Q: What does DFT (r2SCAN) give for AsGe in Cmc2_1?
A: The calculated band gap Eg is 1.37 eV.
In the lab, AsGe (monoclinic layered, C2/m) shows a band gap of 0.8 eV (single crystal, 77 K, scanning tunnelling spectroscopy).

Q: What does hybrid DFT (HSE06) give for Pb2MgSe3 in P-3m1?
A: The calculated band gap Eg is 0.79 eV.